Calculated properties

Au2CuPt3 in C2/m, monoclinic was studied in DFT (PBEsol), where its density of states within about 0.2 eV of the Fermi level equals 0.533 states/eV per atom.
Within DFT (r2SCAN), a NaCl-type AsY(001) slab (film 17.2 angstroms in thickness) is found to have a surface energy of 0.74 J/m2.
HgZn7SeS7 in Pm was studied in SevenNet-l3i5 (machine-learned potential), where its formation energy equals -0.70 eV/atom.
The (10-10) surface of HfZr2CN2 in P-3m1 (5.6 Å film) was studied in DFT (r2SCAN) (remark: doubtful: it includes the strain energy of another functional's geometry), where its surface energy equals 2.87 J/m2.
Within DFT (PBE), an atomically thin sheet of ordered Sb2Se1.5Te1.5 in C2/m, monoclinic (2-layer) is found to have an electron affinity of 4.39 eV.
Within DFT (PBEsol), GeLaNbO8Si in I-4m2, tetragonal (remark: doubtful) is found to have a hole mass (harmonic mean over directions) of 1.007 m_e.
Y_Nb in C4NbSi3 in P3m1, trigonal (on 1 of 4 sublattice sites) was studied in r2SCAN+rVV10 (remark: doubtful: it includes the strain energy of another functional's geometry), where its substitution energy equals 0.14 eV.
BrClF2Rb4 in P4/m, tetragonal was studied in DFT (PBE), where its shear modulus (Hill average) equals 6.45 GPa, its Young's modulus (Hill average) equals 16.72 GPa and its highest zone-centre vibration of the computed cell equals 213.2 cm⁻¹.
Within DFT (PBEsol), a (110) thin film of Al2CoNi (thickness ≈ 10 Å, Cu substituted for the outermost Al) is found to have a work function of 4.66 eV.
Neutral v_O in AuCs6CuO2 in P-6m2, hexagonal (30-atom cell, chemical potentials of the pure elements) was studied in MACE-MPA-0 (machine-learned potential), where its formation energy equals 3.55 eV.
a GeMgN2(11-20) slab in R3m, rhombohedral (film 4.8 angstroms in thickness) was studied in DFT (PBEsol), where its surface energy equals 1.42 J/m2.
an AlSb(110) slab in F-43m, cubic (film 10.9 angstroms in thickness) was studied in DFT (PBE), where its ionization potential equals 4.83 eV. When the (110) surface of AlSb (F-43m) is measured, the ionisation energy is 5.22 eV ((110) face).
Within DFT (PBEsol), ordered Hf0.5Zr0.5Si in Pmn2_1, orthorhombic is found to have a volume of 17.0 Å³/atom.
Ge substituting for Ga in InGaTe2 in R-3m (1 in 7) was studied in DFT (r2SCAN), where its lattice constant a equals 4.310 Å, its lattice constant c equals 20.83 Å, its mean distance from the doped site to its 6 nearest neighbours equals 2.995 Å and its change in volume per atom equals 0.411 %.
The (100) surface of RuNiGeSi in P21 (9.4 Å film) was studied in DFT (PBEsol), where its work function equals 4.36 eV.
Within DFT (PBE), a CaNPZr(11-20) slab in R3m, rhombohedral (film 7.1 angstroms in thickness) is found to have an electron affinity of 2.97 eV.
Within DFT-LDA, a neutral K vacancy in KCoO2 in Cmme (32-atom cell, from the pure elements) is found to have a formation energy of 3.04 eV.
An atomically thin sheet of CdI2-type I2Mg (1-layer slab) was studied in DFT-LDA, where its electron affinity equals 2.97 eV.
Within PBE+D3(BJ), a sheet of In2SeS in R3m (1 layer) (remark: doubtful) is found to have an ionization potential of 6.28 eV.
N4Si2Zr in Fd-3m, cubic was studied in SCAN, where its formation energy equals -1.13 eV/atom.
Within HSE06@PBE, the (100) surface of rutile SnO2 in P42/mnm (11.9 Å film) is found to have an electron affinity of 6.32 eV. In the lab, SnO2 (P42/mnm) shows an electron affinity of 4.8 eV.
Within WC, an ordered In0.6Ga0.4As(11-20) slab in Cm, monoclinic (film 4.2 angstroms in thickness) is found to have an ionization potential of 5.19 eV.
Within DFT (PBE), a CHf2Mo2N(100) slab in Cmmm, orthorhombic (film 7.0 angstroms in thickness) is found to have a density of states within about 0.2 eV of the Fermi level of 0.913 states/eV per atom.
Ge substituting for Si in α-quartz SiO2 in P3121 (1 in 9) was studied in LAK (remark: doubtful: it includes the strain energy of another functional's geometry), where its substitution energy equals 3.70 eV.
Within DFT (PBE), a Ge2NiPt(010) slab in P2_1/m, monoclinic (film 3.6 angstroms in thickness) is found to have a surface energy of 0.89 J/m2.
Within DFT (PBE), Ni2PdPt in Pmmm, orthorhombic is found to have a magnetic moment of 0.55 μB/atom.
Within PBE+D3(BJ), neutral Cu_i in SSb4SeTe4 in P1, triclinic (30 atoms/cell) is found to have a largest shift of a host atom of 0.343 Å.
an ordered Mg0.5Zn0.5O(110) slab in P4/mmm, tetragonal (film 10.5 angstroms in thickness) was studied in DFT-LDA, where its ionization potential equals 4.74 eV.
Within DFT (r2SCAN), an atomically thin sheet of BC31 (remark: doubtful) is found to have a largest spin moment on one atom of 0.037 μB.
Within DFT (PBEsol), the (100) surface of Zr2Si in I4/mcm (13.1 Å film) is found to have a surface energy of 2.65 J/m2.
Within DFT (PBE), a t-O2Zr(100) slab (film 3.6 angstroms in thickness) (remark: doubtful: it includes the strain energy of another functional's geometry) is found to have a surface energy of 0.77 J/m2. In the lab, O2Zr (tetragonal, P42/nmc) shows a mean surface energy of 0.9 J/m² (powder, nanostructure, surface enthalpy, nanocrystalline, area from XRD crystallite size, oxide melt solution calorimetry).
Within MACE-MPA-0 (machine-learned potential), Ca2AsH in P4/mmm is found to have a volume of 21.9 Å³/atom.